Simulation summary

HSE06@PBE run on AlAsN₂O(010) slab (No. 9), 8.7 Å thick film finished: electron affinity χ = 3.7 eV
LAK run on Ga5PAs4 (R3m), (11-20) surface, 7.9 Å film finished: electron affinity χ = 3.9 eV
GGA-PBEsol run on GaP (gallium phosphide), (110) surface plane, 7.7 Å thick film finished: electron affinity χ = 4.2 eV [experimental value: electron affinity = 3.45 eV (single crystal, (110) face, cleaved surface, approximate preliminary value, photoemission)]
r²SCAN run on CdZnSe2 (R3m), (11-20) surface, 8.3 Å film finished: electron affinity χ = 4.0 eV
GGA-PBEsol run on MgCd₂ZnO₄ (magnesium cadmium zinc oxide) (No. 156), (112̄0) surface plane, 5.1 Å thick film finished: electron affinity χ = 4.5 eV
PBE0@PBE run on YAlO₃ (yttrium aluminum oxide) (No. 167), (112̄0) surface plane, 8.0 Å thick film finished: electron affinity χ = 1.8 eV
PBE+SOC run on WS₂ (tungsten sulfide) (No. 194), two-dimensional structure, 3L finished: electron affinity χ = 4.1 eV [experimental value: WS2 (R3m): electron affinity = 3.62 eV (film, 1 layer, inverse photoemission with UPS)]
GGA-PBE run on HfS₅SeSn₂, two-dimensional structure finished: electron affinity χ = 5.6 eV
r2SCAN+D3(BJ)-ATM run on CsCd₄P₃ (cesium cadmium phosphide) (No. 166), (112̄0) surface plane, 10.9 Å thick film finished: electron affinity χ = 3.7 eV
r²SCAN run on Cs₅Sr₂Sb₃ (cesium strontium antimonide) (No. 139), (100) surface plane, 11.7 Å thick film finished: electron affinity χ = 1.6 eV
RPBE+U run on MgHgZnS₃ (magnesium mercury zinc sulfide) (No. 156), (112̄0) surface plane, 6.0 Å thick film finished: electron affinity χ = 3.7 eV
LDA run on HfO₄Si(110) slab (No. 216), 5.8 Å thick film finished: electron affinity χ = 4.7 eV
r2SCAN+D3(BJ) run on ilmenite-type ZnGeO3 (R-3), (11-20) surface, 5.0 Å film finished: electron affinity χ = 4.7 eV
r²SCAN run on HfSnO4 (P21/c), (010) surface, 4.8 Å film finished: electron affinity χ = 5.1 eV
r2SCAN+D3(BJ) run on Sn₅ZnO₆ (tin zinc oxide) (No. 6), two-dimensional structure, 2L (remark: doubtful) finished: electron affinity χ = 3.0 eV
GGA-PBE run on Ga2AlP2As (P3m1), (11-20) surface, 3.9 Å film finished: electron affinity χ = 3.7 eV